{"compound": "WMoTe4", "space_group": "Cm", "system": "+1% biaxial strain in the (100) plane", "method": "rev-vdW-DF2", "computed minimum direct energy gap [eV]": 0.969}
{"compound": "rhombohedral Mo2 Nb2 O11", "space_group": "R-3m, #166", "method": "HSEsol", "computed minimum direct energy gap [eV]": 3.446}
{"compound": "tetragonal Al4 As3 O16 P1", "space_group": "I-4, #82", "system": "uniaxially strained by +3% along [001], zero transverse strain", "method": "DFT-PBE", "computed minimum direct energy gap [eV]": 4.235}
{"compound": "rhombohedral In1 K1 S2", "space_group": "R-3m, #166", "system": "(0001)-plane biaxial strain: +1.5%, cell clamped out of plane", "method": "HSE06@PBE", "computed minimum direct energy gap [eV]": 2.972}
{"compound": "hexagonal La2 O3", "space_group": "P6/mmm, #191", "experiment": "La2 O3 (C-form, Ia-3): optical gap 5.6 eV (film, onset of strong absorption, UV absorption edge)", "method": "DFT-PBE", "computed minimum direct energy gap [eV]": 2.053}
{"compound": "orthorhombic O5 Ta2", "space_group": "Cmmm, #65", "system": "(001) biaxial strain, ε = +4.5%", "experiment": "unstrained O5 Ta2 (Amm2): band gap 4.0 eV (powder, diffuse reflectance)", "method": "DFT-PBE", "computed minimum direct energy gap [eV]": 2.719}
{"compound": "tetragonal I6 Na2 Pd1", "space_group": "I4/mmm, #139", "method": "HSE03", "computed minimum direct energy gap [eV]": 0.969}
{"compound": "Sc4InAl3N8", "space_group": "C2/m", "system": "+1% uniaxial strain along [100]", "method": "DFT-HSE06", "computed minimum direct energy gap [eV]": 2.658}